DFT results

PBE run on monoclinic Lu6NbO14Ta (space group C2/m) finished: calculated band gap Eg = 3.1 eV
PBE run on CsK3Cl4 (space group Im-3m) finished: isotropic shear modulus μ (Hill approximation) = 8.50 GPa, Hill Young's modulus EH = 21.92 GPa, maximum phonon frequency at Γ (simulation cell) = 144.8 cm⁻¹, mixing energy relative to CsCl and KCl in the Pm-3m structure = 26.51 meV/atom, ν (Hill average) = 0.290, longitudinal wave velocity of the polycrystalline aggregate = 3.306 km/s
vdW-DF-cx run on rhombohedral GaInO4Zn(11-20) surface (space group R3m), 4.9 Å thick film finished: ionization energy = 5.7 eV
PBE run on hexagonal AlRu3SiY (space group P-6m2), neutral ruthenium-on-aluminum antisite, 36 atoms per supercell finished: D(E) averaged from about 0.4 eV below to about 0.4 eV above EF = 0.933 states/eV per atom
BLYP run on GaAl2As3 (space group I-4m2), (100) surface, 8.1 Å film finished: calculated band gap Eg = 1.3 eV
PBE+D3 run on trigonal Ga2SSe (space group P3m1), two-dimensional crystal, N = 2 layers finished: CBM depth below vacuum = 3.9 eV
r²SCAN run on trigonal Al6AsP5 (space group P31m) finished: calculated band gap Eg = 2.3 eV
PBE+D3(BJ) run on La2TeI2 (space group R-3m) finished: a = 4.456 Å, c-axis length = 32.58 Å, ρ = 5.862 g cm⁻³, average nearest-neighbor distance ⟨dNN⟩ = 3.192 Å, average spacing between adjacent layers = 10.86 Å [experiment: a = 4.51, c = 32.526 Å (X-ray powder diffraction)]